Within TASK, a sheet of TiS2 is found to have a calculated largest eigenvalue gap in the neighborhood of the Fermi level of 0.358 eV and a calculated energy gap between occupied and unoccupied states of 0.358 eV. CaSrCd2 (space group R3m, No. 160) was studied in SOGGA11, where its calculated electronic band gap equals 0.00 eV. In incorporated on the Zn sublattice (site 3 of 4) in Zn8S7Se (space group P-4m2, No. 115) (In doping level: 6.25%) was studied in r2SCAN+D3(BJ) (remark: doubtful: the moment doesn't fit the electron count, so bands are partly filled on this k-mesh), where its M_tot per cell equals 0.750 μ_B and its largest on-site spin moment equals 0.189 μ_B. TaNbV2Ni12 (space group Fmm2, No. 42) was studied in PBEsol, where its volume per atom equals 11.3 Å³/atom. Within r2SCAN+SOC, a neutral As vacancy in BeSnPAs (space group Cc) (32-atom cell, from the pure elements) (remark: doubtful: it includes the strain energy of another functional's geometry) is found to have an E_f of 2.12 eV. Within PBEsol, a (10-10) slab of Cd2HgO3 (space group R-3m, No. 166) (t_film = 5.9 Å) is found to have an E_vac − E_CBM of 5.03 eV. The (010) surface of MnFe5Co2 (space group Cmm2) (5.9 Å film) was studied in PBEsol (remark: doubtful: the cells may be in different spin or electronic states, so their differences needn't come from the stated change), where its magnetic moment per atom equals 2.09 μB/atom. Hf substituting for Y in Y2IrNi (space group Fm-3m) (1 in 16) was studied in BEEF-vdW (remark: doubtful: it includes the strain energy of another functional's geometry), where its substitution energy E_sub equals -0.03 eV. Within HSE06, Hg substituting for Ag in Cr2AgS4 (space group I41/amd) (1 in 4) (remark: doubtful: it includes the strain energy of another functional's geometry) is found to have a substitution energy E_sub of -0.85 eV. A (010) slab of Bi3TeSe3 (space group P21/m, No. 11) (t_film = 4.0 Å) was studied in HSE06 (remark: doubtful: it includes the strain energy of another functional's geometry), where its surface energy per unit area equals 0.14 J/m^2. Within r²SCAN, a (001) slab of inverse perovskite Ba3SiO (t_film = 3.7 Å) is found to have a calculated electronic band gap of 0.18 eV. As measured, bulk Ba3SiO (orthorhombic inverse perovskite, Pnma) has a band gap of 0.62 eV (ceramic, 300 K, diffuse reflectance). Within PBEsol, Cl incorporated on the F sublattice (site 1 of 2) in Cd4OF6 (space group P42/nmc, No. 137) (1 out of 24) is found to have a substitution energy E_sub of 2.40 eV. I incorporated on the Se sublattice in Y8SiSe3S4 (space group R-3m, No. 166) (1 out of 6) was studied in rMS-RPBEl, where its DOS within ~0.4 eV of EF equals 0.363 states/eV per atom. Within LDA, a sheet of NbWS4 (space group Cm) (2 layers) is found to have a DOS within ~0.2 eV of EF of 0.456 states/eV per atom. Within HSE06, a (010) slab of In2AlP3 (space group Cm, No. 8) (t_film = 18.3 Å) is found to have a surface energy per unit area of 0.79 J/m^2. Within PBEsol, a (10-11) slab of Li2CaAg2P2 (space group R-3m, No. 166) (t_film = 7.3 Å) is found to have an E_vac − E_CBM of 3.09 eV.